Ti2CuAg3 (P-6m2), -0.75% biaxial strain in the (11-20) plane by TM → calculated E$_{g}$ 0.00 eV
tetragonal Ba$_{2}$LaNbO$_{6}$ (I4/m) by HSE06 → calculated E$_{g}$ 4.58 eV
tetragonal BaSn$_{2}$S$_{3}$ (I4/mmm) by LDA → ΔE$_{f}$ -1.04 eV per atom
tetragonal Y$_{2}$GaSb$_{4}$ (P$\bar{4}$m2) by optPBE-vdW → ΔE$_{f}$ -0.62 eV per atom
tetragonal SrYNO (P4/mmm), fixed CaYNO cell by TPSS (remark: doubtful: the gap is so narrow that the bands may be crossed or inverted) → calculated E$_{g}$ (direct) 0.186 eV
CaZnSSe (P-4m2) by N12 → ΔE$_{f}$ -1.09 eV per atom
YMgRh2Ge2 (P-3m1) by r2SCAN → density of states N(E) averaged over approximately E$_{F}$ ± 0.2 eV 0.406 states/eV per atom, isotropically averaged Drude plasma energy 4.870 eV, intraband plasma frequency ω$_{p}$ (E ∥ ab) 5.148 eV, free-carrier plasma energy in the c direction 4.259 eV, product of resistivity and electron mean free path, averaged over directions 12.99 10⁻¹⁶ Ω m², (ρλ)_ab 11.95 10⁻¹⁶ Ω m²
LiYS2 (I41/amd) by WC → calculated E$_{g}$ (direct) 1.746 eV
wurtz-kesterite Ag$_{2}$ZnSiS$_{4}$, +3% biaxial strain in (010), no Poisson relaxation by r2SCAN → low-frequency dielectric constant 10.4
In3Al3PN5 (P3m1) by HSE06 (remark: doubtful: it includes the strain energy of another functional's geometry) → ΔE$_{f}$ -0.42 eV per atom
rhombohedral ordered In$_{2}$S$_{0.5}$Se$_{1.5}$Te (R3m) by rVV10 → lowest optical phonon frequency at Γ (imaginary shown as negative) -55.21 cm^-1
MnP-type WP, +4.5% biaxial strain in (001), no Poisson relaxation by PBEsol → density of states N(E) averaged over approximately E$_{F}$ ± 0.2 eV 0.500 states/eV per atom, strain energy E$_{s}$ 77.49 meV atom⁻¹, average in-plane stress (tensile positive) 17.21 GPa
orthorhombic InSnF$_{5}$ (Immm), biaxially strained by +0.75% in the (001) plane by PBEsol → lowest optical phonon frequency at Γ (imaginary shown as negative) 26.50 cm^-1, direction-averaged optical dielectric constant 2.810, directionally averaged long-wavelength refractive index 1.676
Rb2AlH5 (P4/mmm) by HSE12 → calculated E$_{g}$ (direct) 4.008 eV, m$_{h}$* (harmonic average over directions) 0.958 m_e
tetragonal Hf$_{2}$RhAu$_{3}$ (P4mm) by HISS → calculated E$_{g}$ 0.00 eV
Al4N2PAs (P-42m) by HSE06 → calculated E$_{g}$ 0.00 eV
monoclinic K$_{2}$ZrClI$_{3}$Br$_{2}$ (Cm) by PBEsol → ΔE$_{f}$ -1.61 eV per atom
orthorhombic In$_{5}$NP$_{3}$As (Imm2), uniaxially strained by -1% along [100] by PBEsol → strain energy E$_{s}$ 0.644 meV atom⁻¹, uniaxial stress σ (positive in tension) -0.893 GPa
Ag2SnTe3 (Cmc21) by PET-OMat-S (machine-learned potential) (remark: without LO-TO splitting) → highest optical phonon frequency at Γ 176 cm^-1
monoclinic AgGaS$_{2}$ (C2/m) by r2SCAN+D3(BJ)-ATM → calculated E$_{g}$ 1.24 eV; vs experiment: AgGaS2 (phase not stated): band gap 2.7 eV (single crystal, approximate)
rhombohedral LaZnSbN (R3m) by r2SCAN → density of states N(E) averaged over approximately E$_{F}$ ± 0.2 eV 0.368 states/eV per atom, average electron speed at the Fermi level 5.352 10⁵ m/s, isotropically averaged Drude plasma energy 3.965 eV, intraband plasma frequency ω$_{p}$ (E ∥ ab) 4.797 eV, free-carrier plasma energy in the c direction 1.072 eV, product of resistivity and electron mean free path, averaged over directions 20.85 10⁻¹⁶ Ω m²
rhombohedral Sc$_{4}$Au$_{3}$In (R$\bar{3}$m), at 3 GPa by HSE06 → calculated E$_{g}$ 0.00 eV
orthorhombic W$_{2}$CoRh (Pmm2) by HSE06 → calculated E$_{g}$ 0.00 eV
orthorhombic Cs$_{2}$PbBrI$_{3}$ (Immm), +1.6% biaxial strain in (001), no Poisson relaxation by PBEsol → direction-averaged optical dielectric constant 4.145, directionally averaged long-wavelength refractive index 2.036
triclinic Au$_{4}$Se$_{4}$Br$_{3}$F (P1) by PBEsol → ΔE$_{f}$ -0.25 eV per atom
ZnSe (P42/mnm) by r2SCAN → volume 23.9 A^3/atom; vs experiment: ZnSe (F-43m): volume 22.76 Å³/atom (diffraction)
cubic WMn$_{2}$Ga (Fm$\bar{3}$m) by PBEsol → density of states N(E) averaged over approximately E$_{F}$ ± 0.2 eV 0.795 states/eV per atom, average electron speed at the Fermi level 2.169 10⁵ m/s, electron spin polarization in an energy window around E$_{F}$ -65.43 %, maximum local spin moment 0.553 μB
Ba2CN2Br2 (C2/m) by r2SCAN+D4 (remark: doubtful) → m$_{h}$* (harmonic average over directions) 2.521 m_e
Pb2ZrNbO6 (R3m) by SevenNet-l3i5 (machine-learned potential) → volume 14.6 A^3/atom
Ge5SSe3Te (I4mm) by rVV10 → CBM effective mass 0.24 m_e
tetragonal VPtGa$_{2}$ (P4/mmm) by PBEsol → lowest optical phonon frequency at Γ (imaginary shown as negative) 64.93 cm^-1
rhombohedral Pb$_{4}$CdS$_{3}$Se$_{2}$ (R3m) by r2SCAN (remark: without LO-TO splitting) → highest optical phonon frequency at Γ 235 cm^-1